compound & symmetry & case & method & remark & result & lab value \\
\hline
Cu$_{6}$SrF$_{8}$ & #148 & +2.25% biaxial strain in (0001), no Poisson relaxation & r²SCAN & doubtful & hole conductivity effective mass (directional harmonic mean) 5.235 m₀ & - \\
C$_{2}$H$_{7}$N$_{3}$O$_{2}$ & #2 & - & r²SCAN+D3(BJ) & - & calculated direct band gap 4.051 eV & - \\
Mo$_{2}$CrC$_{2}$ & #166 & - & r²SCAN & - & mean atomic volume 11.1 Å^3/atom & - \\
OsLiP$_{2}$O$_{6}$ & #160 & - & r²SCAN & - & net magnetization 0.30 μB per atom & - \\
P2O3 & R3m & - & vdW-DF2 & - & E$_{f}$ -1.63 eV atom⁻¹ & P4O6 (P21/m): formation enthalpy -1640 kJ/mol, or -1.7 eV/atom (298 K, relative to white phosphorus) \\
Hf8In & I4/mmm & - & r²SCAN & - & calculated electronic band gap 0.00 eV & - \\
BiSn$_{3}$Ni$_{4}$Ba$_{2}$ & #115 & - & PBEsol & - & density of states N(E) averaged over approximately E$_{F}$ ± 0.2 eV 0.691 states/eV per atom & - \\
GaMnGe & #129 & biaxially strained by +1% in the (001) plane & PBEsol+DMFT & - & calculated electronic band gap 0.00 eV & - \\
CdMg$_{2}$S$_{2}$Te & #156 & - & r²SCAN & - & mean atomic volume 21.2 Å^3/atom & - \\
chromium gallium carbide MAX phase & #194 & uniaxial [0001] strain of +3% & LAK & - & density of states N(E) averaged over approximately E$_{F}$ ± 0.2 eV 0.628 states/eV per atom & - \\
gallium antimonate & #12 & shear strain of +2.25% between the [010] and [001] directions & PBEsol & doubtful & hole conductivity effective mass (directional harmonic mean) 6.854 m₀ & - \\
C$_{8}$H$_{4}$N$_{2}$ & #14 & - & r²SCAN & doubtful: it includes the strain energy of another functional's geometry & E$_{f}$ 0.10 eV atom⁻¹ & - \\
Co$_{2}$RuTa & #123 & uniaxial [100] strain of -1.2% & PBEsol & - & density of states N(E) averaged over approximately E$_{F}$ ± 0.2 eV 1.010 states/eV per atom; mean magnitude of the group velocity on the Fermi surface 3.263 10⁵ m/s; energy relative to the unstrained structure 1.242 meV atom⁻¹; uniaxial stress σ (positive in tension) -2.650 GPa & - \\
Pt7Pb & Fm-3m & +2% biaxial strain in the (110) plane & EAM (force field) & - & mean atomic volume 16.8 Å^3/atom & - \\
NbSc$_{4}$P$_{5}$ & #71 & - & r²SCAN & - & calculated electronic band gap 0.00 eV & - \\
tetragonal yttrium oxyfluoride & - & - & HSE06 & - & mean atomic volume 13.3 Å^3/atom & YOF (R-3m): volume 13.10 Å³/atom (diffraction) \\